Computed values

| crystal | space group | experimental value | theory | remark | result |
|---|---|---|---|---|---|
| VReCl6 | R3 | - | r2SCAN+rVV10 | - | largest atomic magnetic moment 2.23 μ_B; spontaneous magnetization 0.00 T; energy of the lowest non-ferromagnetic order relative to the ferromagnetic state -123 meV per magnetic atom |
| CrP4 | C2/c | - | r2SCAN+rVV10 | - | largest atomic magnetic moment 1.42 μ_B; spontaneous magnetization 0.00 T; energy of the lowest non-ferromagnetic order relative to the ferromagnetic state -22 meV per magnetic atom |
| FeMoCl₄ | No. 87 | - | r2SCAN+U+rVV10 | - | largest atomic magnetic moment 3.52 μ_B; spontaneous magnetization 0.00 T |
| Fe₂VS₄ | No. 2 | - | r2SCAN | - | largest atomic magnetic moment 3.41 μ_B; spontaneous magnetization 0.00 T; unsigned degree of spin polarisation at EF 0.0 %; energy of the lowest non-ferromagnetic order relative to the ferromagnetic state -119 meV per magnetic atom |
| UAs | Pm-3m | UAs (Fm-3m): ordered moment = 2.25 μB (for U) | PBE | - | largest atomic magnetic moment 2.35 μ_B; spontaneous magnetization 0.76 T; unsigned degree of spin polarisation at EF 76 %; energy of the lowest non-ferromagnetic order relative to the ferromagnetic state 124 meV per magnetic atom |
| Fe₂Te | No. 63 | - | r2SCAN+rVV10 | the magnetic order is undecided | largest atomic magnetic moment 3.03 μ_B; spontaneous magnetization 1.13 T; unsigned degree of spin polarisation at EF 41 %; energy of the lowest non-ferromagnetic order relative to the ferromagnetic state 0.2 meV per magnetic atom |
| MoFeP | P-62m | - | r2SCAN | - | largest atomic magnetic moment 1.76 μ_B; unsigned degree of spin polarisation at EF 0.0 % |
| ZrI₂ | No. 148 | - | r2SCAN+D3 | - | largest atomic magnetic moment 0.28 μ_B; spontaneous magnetization 0.04 T; energy of the lowest non-ferromagnetic order relative to the ferromagnetic state 23 meV per magnetic atom |
| LiMn₂F₆ | No. 1 | - | r2SCAN+U | - | largest atomic magnetic moment 4.12 μ_B; spontaneous magnetization 0.00 T; energy of the lowest non-ferromagnetic order relative to the ferromagnetic state -10 meV per magnetic atom |
| ScTiAl4 | F-43m | - | r2SCAN | - | largest atomic magnetic moment 0.85 μ_B; spontaneous magnetization 0.10 T; unsigned degree of spin polarisation at EF 34 %; energy of the lowest non-ferromagnetic order relative to the ferromagnetic state 13 meV per magnetic atom |
| Sr₂MnO₃(OH) | No. 4 | - | r2SCAN+U | the magnetic order is undecided | largest atomic magnetic moment 3.29 μ_B; spontaneous magnetization 0.47 T; unsigned degree of spin polarisation at EF 100 %; energy of the lowest non-ferromagnetic order relative to the ferromagnetic state 0.0 meV per magnetic atom |
| Gd2S3 | Pnma | - | PBE | - | largest atomic magnetic moment 6.89 μ_B; spontaneous magnetization 0.00 T; energy of the lowest non-ferromagnetic order relative to the ferromagnetic state -6.8 meV per magnetic atom |